Calculated properties

- Ga$_2$Ge$_3$Bi$_5$ [P1, no. 1]: r²SCAN+rVV10 cell volume per atom 29 Å³ per atom
- Bi$_2$InO$_2$S$_2$Cl [I4mm, no. 107]: HSE06 calculated smallest valence-to-conduction band separation at the same k-point 2.30 eV
- W2FePd [Pmm2]: r²SCAN cell volume per atom 15 Å³ per atom
- CaMgBe$_4$P$_4$ (calcium magnesium beryllium phosphide) [P-3m1, no. 164]: r²SCAN cell volume per atom 15 Å³ per atom
- La$_4$BiO$_4$I [Cmmm, no. 65]: r²SCAN E$_{form}$ -3.1 eV atom⁻¹
- EuPtTiTe$_5$ (europium platinum titanium telluride) [Pm, no. 6]: r²SCAN (remark: the magnetic order is undecided) maximum magnetic moment on an individual atom 6.81 μB, J$_s$ 0.32 T, Fermi-level spin polarization magnitude 91 %, energy by which FM order is favored over the best competing order 0.0 meV per magnetic atom
- RhSbSe [P213]: r²SCAN+rVV10 shear modulus G 77 GPa, E 193 GPa
- Dy2ScGe2 [P4/mbm]: r²SCAN (remark: 4f levels left out) calculated E$_g$ 0.0 eV
- MgW$_2$O$_6$ (magnesium tungsten oxide) [C2/c, no. 15]: r²SCAN+U E$_{form}$ -2.3 eV atom⁻¹
- Ni3RuSb3 [Cmcm]: r²SCAN+rVV10 (remark: the magnetic order is undecided) net magnetic moment μ 0.1 μ_B/atom
- Ti-Mn-Al compound Ti$_2$Mn$_3$Al [P6$_3$/mmc, no. 194], (20-23) slab, spin-unpolarized: PBEsol surface energy σ 3.0 J/m^2
- Cs$_4$CuGaTe$_4$ (cesium copper gallium telluride) [P-1, no. 2]: r²SCAN+rVV10 bulk modulus B$_0$ 12 GPa
- Co10GeB3 [Fm-3m]: r²SCAN cell volume per atom 10 Å³ per atom
- Ni11Ir [P4/nmm]: r²SCAN D$_{calc}$ 10.58 g/cm³, energy relative to competing phases 42 meV atom⁻¹, E$_{coh}$ 4.82 eV atom⁻¹, DOS at the Fermi level 1.22 per eV per atom
- Cu$_3$SnO$_5$ (copper tin oxide) [P1, no. 1]: r²SCAN+rVV10 D$_{calc}$ 6.45 g/cm³, energy relative to competing phases 170 meV atom⁻¹, E$_{coh}$ 4.36 eV atom⁻¹
- BiPd$_2$ZrS$_6$ (bismuth palladium zirconium sulfide) [P2$_1$/m, no. 11]: r²SCAN+rVV10 cell volume per atom 22 Å³ per atom
- Ba$_2$CaRuSb$_3$ (barium calcium ruthenium antimonide) [P1, no. 1]: r²SCAN net magnetic moment μ 0.0 μ_B/atom
- LaRhB (lanthanum rhodium boride) [Cmmm, no. 65]: r²SCAN cell volume per atom 18 Å³ per atom
- Ti3O5 [Cmc21]: r²SCAN+U maximum magnetic moment on an individual atom 0.66 μB, J$_s$ 0.00 T, energy by which FM order is favored over the best competing order -6 meV per magnetic atom
- MnZr$_2$Se$_4$ (manganese zirconium selenide) [C2/m, no. 12]: r²SCAN D$_{calc}$ 5.89 g/cm³, energy relative to competing phases 11 meV atom⁻¹, E$_{coh}$ 4.92 eV atom⁻¹, DOS at the Fermi level 0.30 per eV per atom
- AlMoO$_3$(PO$_4$) [R-3m, no. 166]: r²SCAN+rVV10 calculated E$_g$ 2.0 eV
- CaF$_2$ (calcium fluoride) [P-62m, no. 189]: r²SCAN cell volume per atom 12 Å³ per atom [experimental value: CaF2 (Fm-3m): volume = 13.59 Å³/atom (diffraction)]
- Li$_{11}$TiP$_5$ (lithium titanium phosphide) [Cm, no. 8]: DD-RSH-CAM calculated E$_g$ 1.6 eV
- HfTa$_2$O$_7$ (hafnium tantalum oxide) [P2$_1$2$_1$2$_1$, no. 19]: r²SCAN+rVV10 D$_{calc}$ 10.82 g/cm³, energy relative to competing phases 7 meV atom⁻¹, E$_{coh}$ 7.68 eV atom⁻¹